First-principles data

SrSn2Se4 [Fdd2], on the r2SCAN+rVV10 structure by LAK (remark: it relaxed far from the starting structure) => calculated band gap 1.70 eV
Na2In2GeS6 [No. 9] by HSEsol => calculated band gap 3.41 eV; vs experiment: band gap = 3.17 eV (powder, 298 K, UV-vis diffuse reflectance)